| formula | space group | case | observed | theory | remark | result |
|---|---|---|---|---|---|---|
| ε-indium monoselenide | - | (0001) in-plane biaxial strain of -1.6% | - | PET-OMAD-S+D3(BJ) (machine-learned potential) | - | wavenumber of the lowest-lying optical phonon at the Brillouin zone centre (negative if imaginary) -30.02 cm^-1 |
| rhombohedral Zr3CN | R-3, no. 148 | - | - | r2SCAN+SOC | - | density of states within about 0.2 eV of the Fermi energy 0.696 states/eV per atom |
| Sn2Ti2S7Se | - | nanosheet, uniaxially strained by +1.6% along a shortest lattice vector | - | DFT-PBEsol | doubtful | strain energy 1.293 meV per atom |
| HfWO5 | I4mm | at 3 GPa | - | DFT-PBE | - | V/N 19 Å³/atom |
| trigonal Sn2CuAu | P-3m1, no. 164 | - | - | DFT-PBEsol | without LO-TO splitting | highest phonon wavenumber at q = 0 (without LO–TO splitting) 213 cm^-1 |
| trigonal Fe2NaO3 | P-3m1, no. 164 | [1-100] axis strained uniaxially by +1.5% | unstrained Fe2NaO3 (P-3m1): volume 10.42 Å³/atom (diffraction) | DFT-PBE | not the ground state | V/N 11 Å³/atom |
| rhombohedral WNi3Li4O8 | R-3m, no. 166 | - | - | DFT-r2SCAN | - | highest spin moment of any atom 1.630 μ_B |
| CsCl-type iron monoaluminide | - | (001) in-plane biaxial strain of +2.4% | - | DFT-r2SCAN | doubtful | strain energy 13.61 meV per atom; mean in-plane stress σ∥ (positive = tensile) -11.29 GPa |
| rhombohedral YSc4N5 | R-3m, no. 166 | - | - | PET-OMAD-S (machine-learned potential) | - | bulk modulus K 194 GPa |
| tetragonal ordered MnSe0.25Te0.75 | P4mm, no. 99 | +1% (001) biaxial strain, out-of-plane dimension fixed | - | r2SCAN+rVV10 | - | magnetic moment per atom 0.0 Bohr magnetons per atom |
| orthorhombic Ga2Ag3Fe3 | Pmmm, no. 47 | - | - | DFT-PBE | - | E_form 0.2 eV per atom |
| orthorhombic NiPtCoFe | Pmmm, no. 47 | - | - | PET-OMat-S (machine-learned potential) | without LO-TO splitting | highest phonon wavenumber at q = 0 (without LO–TO splitting) 240 cm^-1 |